{"formula": "Ag6AsPO8", "sg": "P23", "xc": "DFT-PBEsol", "volume [Å³/atom]": 14}
{"formula": "NaTl-type LiZn", "sg": "Fd-3m", "xc": "DFT-PBEsol", "volume [Å³/atom]": 14, "experiment": "volume 15.14 Å³/atom (diffraction)"}